Simulation summary

| compound | symmetry | system | functional | remark | V/N [Å³/atom] | measured |
|---|---|---|---|---|---|---|
| ZrGeSi$_2$O$_8$ | P2/m | +2% equibiaxial strain in (100) | PBE | - | 9.9 | - |
| cubic K$_3$Sb | Fm$\bar{3}$m | at p = 1 GPa | PBEsol | - | 34.5 | K3Sb (Fm-3m) at ambient pressure: volume 38.29 Å³/atom (diffraction) |
| tungsten nitride WN | P6$_3$mc | - | PET-OMat-S (machine-learned potential) | - | 10.2 | WN (P-6m2): volume 10.23 Å³/atom (diffraction) |
| Mg2Pb | Fm-3m | at 1.5 GPa | r2SCAN | - | 25.6 | Mg2Pb (Fm-3m) at ambient pressure: volume 26.62 Å³/atom (diffraction) |
| rock-salt TiC | Fm-3m | - | optB88-vdW | - | 10.2 | volume 10.13 Å³/atom (diffraction) |
| ordered PdTe$_{0.5}$Se$_{0.5}$S | Pc | +1.2% [001] uniaxial strain | PBEsol | doubtful: it relaxed to a cell whose proportions differ from the given one's by over 8% | 21.3 | - |
| lithium bismuth oxide LiBiO$_3$ | R$\bar{3}$c | at p = 5 GPa | SevenNet-l3i5 (machine-learned potential) | - | 12.0 | - |
| intermetallic Ru$_2$CoNiAl$_4$ | Cmmm | -2% equibiaxial strain in (001) | r2SCAN | - | 12.2 | - |
| ordered BaZr$_{0.5}$Ti$_{0.5}$O$_3$ | Fm$\bar{3}$m | starting from the Fm-3m structure | rigid-ion Morse (force field) | - | 13.7 | - |
| ThSbTe | P4/nmm | - | r2SCAN | - | 30.3 | - |
| ordered Ta$_{1.5}$Nb$_{0.5}$O$_5$ | Amm2 | -3.6% equibiaxial strain in (001) | PBEsol | - | 16.4 | - |
| InGa3Se3S | P3m1 | -1.6% biaxial strain in the (0001) plane | PET-MAD-S 1.6+D3(BJ) (machine-learned potential) | - | 24.1 | - |
| indium niobium oxide InNbO$_4$ | P$\bar{4}$m2 | - | MACE-MPA-0 (machine-learned potential) | - | 11.7 | InNbO4 (P2/c): volume 11.96 Å³/atom (diffraction) |
| ordered Ga$_{0.5}$Al$_{0.5}$N | P3m1 | -0.5% equibiaxial strain in (0001) | BLYP | - | 11.4 | - |
| Mn$_2$Cu$_3$SbO$_6$ | C2/m | - | PBE+U | - | 13.4 | - |
| ZrSi3O8 | R3m | at 2 GPa | WC | - | 19.9 | - |
| SnGeTe2 | C2/m | -0.75% biaxial strain in the (100) plane | r2SCAN | - | 29.4 | - |
| Sn$_2$HfSiO$_8$ | Cmmm | +3% equibiaxial strain in (001) | PBEsol | - | 11.6 | - |
| Ti$_2$GeO$_6$ | C2 | - | MACE-MPA-0 (machine-learned potential) | - | 18.2 | - |
| Li2SrTa2Te7 | I4/mmm | - | PBE | - | 29.5 | - |
| LiMgH2 | P4/mmm | at 10 GPa | r2SCAN | - | 9.6 | - |
| WMoO6 | P21 | - | PET-OMat-S (machine-learned potential) | - | 14.2 | - |
| ordered In$_{0.75}$Al$_{0.25}$P$_{0.5}$As$_{0.5}$ | Cm | +1.5% equibiaxial strain in (100) | PBEsol | - | 25.8 | - |
| In$_3$PAs$_2$ | P3m1 | - | GFN1-xTB (tight binding) | - | 27.5 | - |